Computed values

| Compound | Space group | Case | lab value | Theory | Remark | Result |
|---|---|---|---|---|---|---|
| Ta7NbC2N2 | Pm | - | - | DFT (r2SCAN) | - | V/N 13.6 Å³/atom |
| Ga$_6$AlP$_2$As$_5$ | R3m | - | - | DFT (PBEsol) | - | V/N 22.0 Å³/atom |
| ordered Cd$_{0.25}$Zn$_{0.75}$S | P3m1 | +1.6% uniaxial strain along [0001] | - | Stillinger-Weber (force field) | - | V/N 21.1 Å³/atom |
| Zn$_3$S$_2$Se | P3m1 | -4.5% biaxial strain in the (0001) plane | - | DFT (PBEsol) | - | lattice strain perpendicular to the (0001) planes 3.050 % |
| ScPb$_2$SbO$_6$ | P4/mmm | -2% uniaxial strain along [110] | - | DFT (PBEsol) | - | average transverse strain 0.512 % |
| SnGeSi$_2$O$_8$ | Pm | - | - | revPBE+D3(BJ) | - | theoretical electronic band gap 2.06 eV |
| Ga$_2$AlP$_3$ | Cc | +2.25% uniaxial strain along [001] | - | DFT (PBEsol) | - | V/N 20.5 Å³/atom |
| Mn$_2$CoCuSb$_2$ | P$\bar{4}$m2 | +3% biaxial strain in the (100) plane | - | DFT (PBEsol) | - | D(E) averaged from about 0.2 eV below to about 0.2 eV above E$_F$ 0.301 states/eV per atom; spin polarization near E$_F$ 85.77 %; maximum site-projected spin moment 3.636 μB; total energy per atom referenced to zero strain 16.06 meV/atom; average in-plane normal stress (+ tensile, − compressive) 4.962 GPa |
| RuMoSr2Ba2O8 | Amm2, orthorhombic | under biaxial strain of +2% in the (001) plane, other dimensions fixed | - | DFT (PBE) | - | average nearest-neighbor distance 2.190 Å; shortest Mo nearest-neighbour distance 1.960 Å; longest Mo–neighbour distance in the first coordination sphere 2.053 Å |
| GaAl$_2$N$_3$ | P3m1 | - | GaAl2N3 (alloy, P63mc): band gap 4.87 eV (film, optical transmittance and reflectance) | GW (G0W0 from PBE) | - | theoretical minimum direct band gap 3.962 eV |
| BiSbS$_3$ | C2 | - | - | GLLB-SC | - | average electron effective mass 0.36 m0 |
| LuNi$_5$ | P6/mmm | - | - | DFT (PBEsol) | - | D(E) averaged from about 0.2 eV below to about 0.2 eV above E$_F$ 1.053 states/eV per atom; spin polarization near E$_F$ -21.21 %; maximum site-projected spin moment 0.321 μB |
| lanthanum lutetium oxide | P$\bar{3}$m1 | - | - | MACE-MPA-0 (machine-learned potential) | without LO-TO splitting | highest phonon wavenumber at q = 0 (without LO–TO splitting) 522 cm⁻¹ |
| VMnB | Fmmm | - | - | DFT (r2SCAN) | - | magnetic moment per atom 0.37 Bohr magnetons per atom |
| LuAlTa$_2$O$_8$ | P2 | - | - | DFT (PBE) | - | V/N 11.6 Å³/atom |
| zirconium germanate | P$\bar{4}$m2 | on the lattice of ZrTiO4 | - | DFT (PBE) | - | theoretical electronic band gap 0.75 eV |
| Ca$_2$LaNbO$_6$ | Fm$\bar{3}$m | - | - | DFT (PBEsol) | without LO-TO splitting | highest phonon wavenumber at q = 0 (without LO–TO splitting) 855 cm⁻¹ |
| Pt$_4$NiAl$_5$ | P3m1 | - | - | SevenNet-l3i5 (machine-learned potential) | - | V/N 16.9 Å³/atom |
| Na$_3$VF$_8$ | Cmcm | - | - | PBE+U | - | enthalpy of formation -2.91 eV atom⁻¹ |
| Li$_3$AlGa$_2$S$_3$Se$_3$ | Cm | - | - | rVV10 | doubtful | average electron effective mass 0.42 m0 |
| Hf$_2$Zr$_2$C$_3$N | R3m | +3% uniaxial strain along [0001], other dimensions held | - | DFT (LDA) | - | D(E) averaged from about 0.2 eV below to about 0.2 eV above E$_F$ 0.172 states/eV per atom; total energy per atom referenced to zero strain 16.73 meV/atom; uniaxial stress (+ tensile, − compressive) 14.46 GPa |
| GeSe | - | sheet, +6% uniaxial strain along a shortest lattice vector, other dimensions held | - | DFT (LDA) | - | electron affinity (EA) 4.03 eV |
| MnGeO$_4$ | Cmmm | +1.5% shear strain between [001] and [010] | - | DFT (PBE) | - | magnetic moment per atom 0.00 Bohr magnetons per atom |
| MoSeTe | - | 2D slab | - | DFT (PBE) | doubtful | ionisation energy 5.50 eV |
| Ni2Ge | P63/mmc | - | a = 3.96 Å (NiAs type) | DFT (PBE) | - | volumetric mass density 8.802 g/cc; average nearest-neighbor distance 2.401 Å; lattice parameter a 4.031 Å; c-axis lattice parameter 5.095 Å; Ge-site bond length averaged over the 11 nearest neighbours 2.545 Å |
| ordered Sn$_{0.625}$Ge$_{0.375}$ | P$\bar{4}$3m | - | - | GFN1-xTB (tight binding) | - | Hill shear modulus 20.43 GPa; polycrystalline Young's modulus (Hill) 55.34 GPa; stiffness matrix element C11 82.70 GPa; stiffness matrix element C12 53.56 GPa; stiffness matrix element C44 25.63 GPa; ν$_{VRH}$ 0.354 |
| TiYAl$_2$O$_6$ | P4/mmm | - | - | DFT (PBEsol) | - | volumetric mass density 4.956 g/cc; average nearest-neighbor distance 1.957 Å; lattice parameter a 3.643 Å; c-axis lattice parameter 7.241 Å; Ti-site bond length averaged over the 12 nearest neighbours 2.551 Å |
| GaAl$_3$PAs$_3$ | Cm | +1.6% uniaxial strain along [010], other dimensions held | - | PBE0@PBE | - | theoretical electronic band gap 2.65 eV |
| rhombohedral barium titanate | - | +3% biaxial strain in the (0001) plane, other dimensions held | - | WC | - | total energy per atom referenced to zero strain 23.31 meV/atom; average in-plane normal stress (+ tensile, − compressive) 8.902 GPa |
| Co$_3$NiTe$_4$ | P2/m | - | - | MACE-MPA-0 (machine-learned potential) | without LO-TO splitting | highest phonon wavenumber at q = 0 (without LO–TO splitting) 219 cm⁻¹ |
| ordered Sc$_{0.75}$Al$_{0.25}$N | R$\bar{3}$m | -1% uniaxial strain along [11-20] | - | DFT (LDA) | - | V/N 10.1 Å³/atom |
| cubic perovskite ScRh$_3$B | - | - | - | DFT (PBEsol) | - | D(E) averaged from about 0.2 eV below to about 0.2 eV above E$_F$ 0.639 states/eV per atom |